Computed values

1. cubic Y2Ru2O7 (space group Fd-3m), neutral O vacancy (VO) (next to 4 Y), 44-atom supercell, referenced to the pure elements: DFT (r2SCAN) (remark: doubtful) energy of formation 6.19 eV
2. tetragonal ordered Ta0.5Nb0.5PO5 (space group P4mm): DFT (PBEsol) average volume per atom 12.1 A^3/atom
3. hexagonal NbSiC2 (space group P63mc), substitutional Ga impurity at the Nb site (GaNb), 1 of 8 replaced: DFT-LDA density of electronic states g(E) within roughly 0.4 eV on either side of the Fermi level 0.351 states/eV per atom
4. orthorhombic Ta3Al5 (space group Pmmm), substitutional Sn impurity at the Al site (SnAl) (site 1 of 4), x_Sn = 10%: DFT (PBE) density of electronic states g(E) within roughly 0.4 eV on either side of the Fermi level 0.529 states/eV per atom
5. CoNi3Al4 (space group R-3m), Mn substituting for Co, 1 in 4: DFT (PBEsol) density of electronic states g(E) within roughly 0.4 eV on either side of the Fermi level 0.546 states/eV per atom
6. rhombohedral ordered AlP0.8As0.2 (space group R3m), neutral P vacancy (VP) (site 1 of 4), 30-atom supercell: revPBE calculated largest spacing between adjacent energy levels near the Fermi level 0.805 eV, calculated HOMO-LUMO energy gap ΔEHL 0.000 eV
7. rocksalt VC (space group Fm-3m), (001) facet, film thickness 22.6 Å: r2SCAN+rVV10 (remark: doubtful: it includes the strain energy of another functional's geometry) surface formation energy 1.67 J m-2; vs expt.: VC (Fm-3m): mean surface energy 1.35 J/m²
8. tetragonal Ga2AlSbAs2 (space group I-4m2), (100) facet, film thickness 8.2 Å: DFT (PBEsol) surface formation energy 0.65 J m-2
9. ZrO2 (space group Pca21), neutral Zr vacancy, 24-atom cell: r2SCAN+rVV10 total spin moment per cell 4 μ_B, largest local spin magnetic moment μ_spin 0.880 μ_B
10. monoclinic ordered Ga0.4Al0.6P (space group Cm): DFT (PBEsol) a 6.683 Å, b-axis lattice constant 19.30 Å, cell length c 3.859 Å
11. monoclinic SnPtTe4 (space group C2/m), (100) facet, film thickness 21.9 Å: DFT (PBE) electron work function 4.41 eV
12. Hf2CSn MAX phase (space group P63/mmc), substitutional Sb impurity at the Sn site (SbSn), 1 of 8 replaced: DFT (PBEsol) density of electronic states g(E) within roughly 0.4 eV on either side of the Fermi level 0.351 states/eV per atom
13. orthorhombic PtPdGe2 (space group Pmn21), (100) facet, film thickness 5.5 Å: DFT (PBE) average nearest-neighbor distance 2.489 Å, film thickness measured between the outermost atomic centers 3.627 Å, closest atom–atom distance 2.472 Å
14. hexagonal ordered GaTe0.5Se0.5 (space group P-6m2): PBEsol+D3 average volume per atom 26.6 A^3/atom
15. rhombohedral K4PtPd (space group R-3m), (11-20) facet, film thickness 5.4 Å: vdW-DF conduction band minimum below the vacuum level 1.14 eV
16. TaNbC2 (space group P4/mmm), (110) surface, 11.1 Å film: WC calculated energy gap 0.00 eV
17. AgI-IV, isolated sheet, layer count 2: PBE+D3(BJ) cleaving energy 0.33 J m-2
18. monoclinic ordered CaAs0.5P2.5 (space group Cm): DFT (r2SCAN) E_form -0.71 eV/atom
19. monoclinic GaAl2BAs4 (space group Pm), substitutional Si impurity at the B site (SiB), 1 of 4 replaced: DFT (PBE) (remark: doubtful: the moment doesn't fit the electron count, so bands are partly filled on this k-mesh) calculated HOMO-LUMO energy gap ΔEHL 0.000 eV
20. Ag2In (space group R-3m), (11-20) surface, 7.8 Å film: MACE-MPA-0 (machine-learned potential) surface formation energy 0.51 J m-2
21. wurtzite GaP (space group P63mc), (11-20) surface, 7.7 Å film: DFT (PBE) conduction band minimum below the vacuum level 3.69 eV; vs expt.: GaP (cubic, F-43m): electron affinity 4 eV
22. B2 NiMn (space group Pm-3m), (110) facet, film thickness 6.2 Å: DFT (r2SCAN) density of electronic states g(E) within roughly 0.2 eV on either side of the Fermi level 0.518 states/eV per atom, spin polarization near the Fermi level -36.01 %, largest local spin magnetic moment μ_spin 3.986 μ_B
23. PdSeS (space group Pca21), (100) surface, 8.5 Å film: HSE03 (remark: doubtful: the gap is so narrow that the bands may be crossed or inverted) calculated lowest direct bandgap 0.236 eV; vs expt.: bulk PdSeS (alloy, Pbca): band gap 0.65 eV
24. β-NaFeO2-type MgSiN2, neutral Si vacancy (VSi), 32-atom supercell, referenced to the pure elements: DFT (r2SCAN) (remark: doubtful: it includes the strain energy of another functional's geometry) energy of formation 11.57 eV